DFT results

Q: What does PBEsol give for hexagonal YHf₂B₆ (yttrium hafnium boride) [P6/mmm, No. 191]?
A: The density of electronic states g(E) within roughly 0.2 eV on either side of the Fermi level is 0.153 states/eV per atom, the shear modulus (VRH average) is 226.9 GPa, the Hill-averaged Young's modulus is 513.4 GPa, the elastic stiffness c11 is 549.0 GPa, the elastic stiffness c12 is 51.35 GPa and the elastic stiffness c13 is 114.6 GPa.

Q: What does HSE06+D3(BJ) give for Hf2TaSe3Te3 [P3m1] (-4.5% biaxial strain in the (0001) plane, other dimensions held)?
A: The E_strain is 46.72 meV per atom and the mean in-plane stress (negative in compression) is -7.234 GPa.

Task: estimate the r²SCAN result for monoclinic In₂S₃ (indium sulfide) [C2/m, No. 12] (ε_biax = +3% in the (001) plane).
Answer: mean atomic volume 24.3 Å³/atom
Experimentally, unstrained In2S3 (R-3c) has a volume of 21.83 Å³/atom (diffraction).

Q: What does LDA give for GaAl3N3As [Pm] (+1.6% uniaxial strain along [100])?
A: The mean atomic volume is 12.9 Å³/atom.

Q: What does PBEsol give for Ti3Mn2Fe [P4/mmm]?
A: The transverse wave speed cT in a polycrystalline solid is 3.400 km/s and the θD^el is 486.5 K.

Q: What does SevenNet-0+D3(BJ) (machine-learned potential) give for rhombohedral InAlO₃ (indium aluminum oxide) [R3m, No. 160]?
A: The shear modulus (VRH average) is 78.19 GPa, the Hill-averaged Young's modulus is 205.9 GPa, the elastic stiffness c11 is 280.9 GPa, the elastic stiffness c12 is 153.4 GPa, the elastic stiffness c13 is 129.6 GPa and the elastic stiffness c33 is 298.5 GPa.

Task: estimate the MEAM (force field) result for L10 FePt [P4/mmm] (at 3 GPa) (remark: without LO-TO splitting).
Answer: highest optical phonon frequency at Γ 231 cm^-1

Q: What does PET-OMAD-S (machine-learned potential) give for B19 PtV (uniaxial strain ε = +1.5% along [001])?
A: The mean atomic volume is 13.9 Å³/atom.
As measured, unstrained PtV (P4/mmm) has a volume of 14.08 Å³/atom (diffraction).